Ba2OS(11-20) (R-3m, No. 166), 8.3 Å thin film | HSEsol | calculated band gap: 3.09 eV
Lu2Si3N4O3 (P-421m, No. 113) | r2SCAN | calculated band gap: 3.11 eV
Nb2O5 (Pbam, No. 55) | LDA | calculated band gap: 2.56 eV; vs measured: Nb2O5 (phase not stated): band gap 3.41 eV
NiAs-type AlAs | SCAN | calculated band gap: 0.00 eV; vs measured: AlAs (phase not stated): band gap 2.23 eV (4 K, indirect)
β-Lu2Si2O7 | AM05 | calculated band gap: 4.77 eV; vs measured: optical gap 7.15 eV (10 K, exciton peak in synchrotron VUV luminescence excitation)
CuPt-ordered Ga0.5Al0.5As(11-20), 12.0 Å thin film | BLYP | calculated band gap: 1.15 eV
Cs2GeF6 (Fm-3m), (110) surface, 6.5 Å film | PBE0@PBE | calculated band gap: 8.98 eV
InSe (R3m, No. 160), 2D sheet, 2 layers thick | LDA | calculated band gap: 1.00 eV; vs measured: InSe (gamma, layered, R3m): optical gap 1.9 eV (few layers, 2 layers, photoluminescence)
Sn3PbS2Se2, 2D sheet | WC | calculated band gap: 1.05 eV
LiCoF4(010) (P21/c, No. 14), 9.6 Å thin film | PBE (remark: not the ground state; doubtful: the gap is so narrow that the bands may be crossed or inverted) | calculated band gap: 0.14 eV
WHfO4 (Pmn21), (100) surface, 6.1 Å film | r2SCAN | calculated band gap: 0.35 eV
ordered GeS0.25Se0.75 (Pmc21, No. 26), 2D sheet, layer count 1 | rev-vdW-DF2 | calculated band gap: 1.25 eV; vs measured: GeS0.25Se0.75 (alloy, Pnma): band gap 1.27 eV (nanostructure, diffuse reflectance)
cubic BAs (F-43m), (110) surface, 6.8 Å film | LAK | calculated band gap: 0.88 eV; vs measured: BAs (cubic, F-43m): band gap 2.1 eV (single crystal, (110) face, approximate, interior of cleaved surface, p-type, possible tip-induced band bending, scanning tunnelling spectroscopy)
wurtzite SnC (P63mc) | LDA | calculated band gap: 1.14 eV
SnSSe(110) (I41md, No. 109), 7.9 Å thin film | HSE06 | calculated band gap: 1.52 eV; vs measured: SnSSe (alloy, P-3m1): band gap 1.59 eV (nanostructure, diffuse reflectance)
ordered In0.5Ga0.5S0.5Te0.5(100) (Pmn21, No. 31), 4.1 Å thin film | HSE06@PBE (remark: doubtful) | calculated band gap: 1.01 eV